Computed values

When TlAsS4 in No. 30 is calculated with r2SCAN meta-GGA, the maximum eigenvalue of the hole effective-mass tensor is 7.05 m0, the vertical energy spacing from the valence band edge to the next band below is 0.81 eV, the smallest splitting between the lowest and next conduction bands near the conduction band minimum is 0.33 eV, the minimum energy spacing between the highest and second-highest valence bands near the band edge is 0.06 eV and the electron DOS effective mass m*_de (limited, r2SCAN) is 0.81 m0.
When K5CdP in No. 187 is calculated with r2SCAN meta-GGA, the E_f is -0.18 eV atom⁻¹.
When BaNiO2 in Cmcm is calculated with r²SCAN+U, the maximum phonon frequency ω_max at the Gamma point (no NAC) is 600 cm-1, the position of the strongest Raman peak is 343 cm-1, the dS/dΩ of the strongest Raman line with ω > 50 cm⁻¹ is 948.1 10⁻⁹ per cm and steradian, the Raman efficiency summed over all non-longitudinal modes above 50 cm⁻¹ is 1573.5 10⁻⁹ per cm and steradian and the integrated intensity of the strongest Raman peak relative to the total above 50 cm⁻¹ (LO modes excluded) is 60 %.
When Na3NbO4 in No. 160 is calculated with r2SCAN meta-GGA, the ε(0) is 16.4.
We ran r2SCAN meta-GGA on MoRhB in No. 62 and found that its E_f is -0.33 eV atom⁻¹.
We ran PBEsol with the coupling to phonons on NaY2Po3 in No. 164 and found that its Sommerfeld coefficient is 5.83 mJ/(mol K²).
We ran r²SCAN, Reuss's bound at 300 K on Rb4Au2O in No. 139 and found that its bulk modulus in the Reuss approximation at T = 300 K from the r2SCAN meta-GGA is 12 GPa.
We ran PBEsol with the coupling to phonons on Zr2TcAg in No. 123 and found that its Sommerfeld coefficient is 13.86 mJ/(mol K²).
When Ba2MgSi in No. 123 is calculated with r2SCAN meta-GGA, the E_f is -0.32 eV atom⁻¹.
When RbCl3 in No. 166 is calculated with HSE06, on the structure from r²SCAN+rVV10, of the electrons alone, at long wavelengths, the HSE06 refractive index is 1.812 and the optical birefringence from the HSE06 hybrid functional is 0.709.
In experiments on LaOCl (P4/nmm), the volume is 19.47 Å³/atom (293 K, diffraction). We ran r²SCAN+rVV10 on matlockite-type LaOCl and found that its V/N is 19.3 A^3/atom.
When K2SiP2 in Ibam is calculated with HSE06 with spin-orbit coupling, the offset of the lowest direct bandgap above the fundamental bandgap (HSE06 hybrid functional with spin–orbit interaction) is 0.57 eV and the decrease in the HSE06 bandgap on including SOC is 0.00 eV.
When CsCl-type LaSb is calculated with r²SCAN+rVV10, the net magnetization is 0.00 μB per atom.
In experiments on WSe2 (P63/mmc), the formation enthalpy is -185.3 kJ/mol (298 K). When WSe2 in No. 187 is calculated with r²SCAN+rVV10, the E_f is -0.59 eV atom⁻¹.
Measurements on PbTeO3 (plumbotellurite, α, orthorhombic) find a density of 7.2 g/cm³. We ran r2SCAN meta-GGA on PbTeO3 in No. 9 and found that its crystal density is 6.87 g cm⁻³, its energy relative to competing phases is 17 meV per atom and its crystal binding energy relative to isolated atoms is 3.92 eV atom⁻¹.
We ran r2SCAN meta-GGA on YPaAl2C3 in No. 8 and found that its V/N is 14.4 A^3/atom.